| formula | space group | system | functional | result | measured |
|---|---|---|---|---|---|
| sulvanite-type copper tantalum selenide | - | - | hybrid DFT (HSE06) | calculated VBM–CBM gap 2.48 eV | band gap 2.43 eV (powder, optical absorption) |
| rhombohedral Bi2MgSe4 | R-3m, No. 166 | - | r²SCAN+rVV10 | bulk modulus B0 37 GPa | - |
| orthorhombic La6CoSn2 | Amm2, No. 38 | - | DFT (r2SCAN) | magnetization M 0.00 μ_B/atom | - |
| cubic Ba2CaTeO6 | Fm-3m, No. 225 | - | DFT (r2SCAN) | volume per atom 14.9 Å³/atom | - |
| LaGeBO5 | P31 | (10-10) surface | DFT (r2SCAN) | surface formation energy 0.99 J/m² | - |
| Mg2GeO4 | Fd-3m | temperature: 300, mass of: Mg, mass: 58.7 | Boltzmann equation in PET-OMat, on a structure that the potential relaxed and DFT didn't, with Mg's mass set to 58.7 | coherence fraction κC/κL at 300 K (MLIP, BTE, one element's mass changed) 2.00 %; relative contribution of four-phonon processes to the scattering of heat-carrying modes at 300 K, from the Boltzmann transport equation with a machine-learned potential and one element's atomic mass modified 3.0 %; κ-weighted median phonon MFP at 300 K with mass substitution on one element (Boltzmann transport, ML force field) 103.7 nm; κL along a at 300 K (MLIP + BTE, one element's mass changed) 24.31 W m⁻¹ K⁻¹; b-axis lattice thermal conductivity κ_lat at 300 K with mass substitution on one element (machine-learned interatomic potential, phonon BTE) 24.31 W m⁻¹ K⁻¹; c-axis lattice thermal conductivity κl at T = 300 K from Boltzmann transport with a machine-learning force field (MLFF) and a modified mass for one atomic species 24.31 W m⁻¹ K⁻¹ | - |
| orthorhombic ZnZrN2 | Pna21, No. 33 | - | DFT (r2SCAN) | bulk modulus B0 143 GPa | - |
| monoclinic LaBi5O9 | Cm, No. 8 | - | r²SCAN+rVV10 | crystal density 8.89 g/cm³; energy above the convex hull of competing phases 73 meV per atom; cohesive energy Ec 4.54 eV per atom | - |
| cubic ordered InAs0.75P0.25 (211) surface | P-43m, No. 215 | - | r²SCAN+rVV10 | surface formation energy 0.94 J/m² | - |
| hexagonal LiSnP | P63mc, No. 186 | gap: own, wavelength: 193, period: 100, width: 30, height: 150 | r²SCAN+rVV10, with independent particles | film refractive index at 193 nm 1.03; Im(ñ) of the film at 193 nm 2.44 | - |
| 2H-MoS2 | P63/mmc | - | PBEsol, with HSE06's band energies | weighted electron mobility μ(m*_DOS/me)^(3/2) 720 cm² V⁻¹ s⁻¹; p-type weighted mobility μp(md*/m0)^(3/2) 190 cm² V⁻¹ s⁻¹; μp in the basal plane of a uniaxial (tetragonal, trigonal or hexagonal) crystal 360 cm² V⁻¹ s⁻¹; electron mobility μn parallel to c (tetragonal, trigonal or hexagonal symmetry) 1 cm² V⁻¹ s⁻¹; ambipolar electron-hole mobility 240 cm² V⁻¹ s⁻¹ | - |
| triclinic silver dimolybdate | - | - | DFT (r2SCAN) | crystal density 5.72 g/cm³; energy above the convex hull of competing phases 17 meV per atom; cohesive energy Ec 4.93 eV per atom | - |